First-principles data

## CuGaSSe (Cc), at 8 gigapascals
PET-OMat-S (machine-learned potential) results
volume per atom: 18.9 Å^3/atom

## GaAlN2 (P3m1), +3% biaxial strain in the (0001) plane
PET-OMAD-S (machine-learned potential) results
volume per atom: 11.4 Å^3/atom

## NbSSe, isolated sheet
PET-OMat-S (machine-learned potential) results
softest optical mode frequency at q = 0 (negative if unstable): 154.3 1/cm

## Ca$_{3}$Ag$_{3}$As$_{2}$P (P$\bar{6}$)
PET-OMat-S+D3(BJ) (machine-learned potential) results
total-energy difference E − E(ordered P$\bar{6}$2m): -3.617 meV atom⁻¹

## Cu2O (Pn-3m)
PET-OMat-S (machine-learned potential) results
remark: without LO-TO splitting
highest Γ-point phonon frequency: 618 1/cm
measured: highest zone-centre phonon = 605 cm⁻¹ (cuprite, single crystal, infrared reflectance with Kramers-Kronig transformation)

## TiMo$_{3}$N$_{4}$ (P$\bar{6}$m2), (0001) biaxial strain, ε = +0.75%
GGA-PBE results
volume per atom: 10.1 Å^3/atom

## Hf2TiCrN4 (P2/m), +3% biaxial strain in the (100) plane, other dimensions held
GGA-PBEsol results
theoretical energy gap: 0.00 eV

## ordered Mg$_{0.5}$Cd$_{0.5}$Ca$_{4}$Se$_{5}$ (P3m1)
GGA-PBEsol results
CBM effective mass: 0.40 mₑ

## ordered Ge$_{0.2}$Si$_{0.8}$C (I$\bar{4}$), -3% strain along the [110] axis, no transverse cell relaxation
GFN1-xTB (tight binding) results
theoretical energy gap: 1.92 eV

## Sc4InN5 (I4/mmm), +1.5% biaxial strain in the (001) plane, other dimensions held
GGA-PBE results
theoretical energy gap: 0.28 eV

## Ti$_{6}$TaVC$_{4}$ (Cm), at 9 gigapascals
GGA-PBE results
cell length a: 10.32 angstrom
b: 5.938 angstrom
c lattice constant: 5.947 angstrom
D$_{calc}$: 6.310 g/cc
nearest-neighbor distance averaged over all atoms: 2.058 angstrom
shortest Ti nearest-neighbour distance: 2.062 angstrom

## SnZnO$_{2}$ (P4mm)
rVV10 results
theoretical energy gap: 1.39 eV

## CaLaTi$_{2}$O$_{6}$ (Fm$\bar{3}$m), at 1.5 gigapascals
r²SCAN results
density of electronic states g(E) within roughly 0.2 eV on either side of the Fermi level: 0.253 states/eV per atom

## CoAg$_{2}$Cu (Pmm2), at 9 gigapascals
EAM (force field) results
volume per atom: 13.7 Å^3/atom

## ZrV$_{3}$N$_{4}$ (Pm$\bar{3}$m)
DFT-LDA results
volume per atom: 9.3 Å^3/atom

## KYTi$_{2}$O$_{6}$ (Amm2)
GGA-PBEsol results
CBM effective mass: 1.19 mₑ